Calculated properties

rhombohedral Cd2SSe (R3m, #160) by HSE03 => calculated smallest valence-to-conduction band gap at the same k-point 1.489 eV
GaS (P-6m2), +1.5% biaxial strain in the (0001) plane by GW (G₀W₀@PBE) => calculated smallest valence-to-conduction band gap at the same k-point 2.303 eV; vs experiment: unstrained GaS (P63/mmc): smallest direct gap 3.05 eV
trigonal Mg3As2, (10-10) biaxial strain, ε∥ = +2%, ε⊥ = 0 by HSE06@PBE => calculated smallest valence-to-conduction band gap at the same k-point 1.481 eV; vs experiment: unstrained Mg3As2 (cubic, Ia-3): band gap 2.6 eV
HgTe (P3221) by PBE => calculated smallest valence-to-conduction band gap at the same k-point 0.706 eV; vs experiment: HgTe (zincblende, F-43m): band gap 0.0 eV (298 K, zero-gap, direct)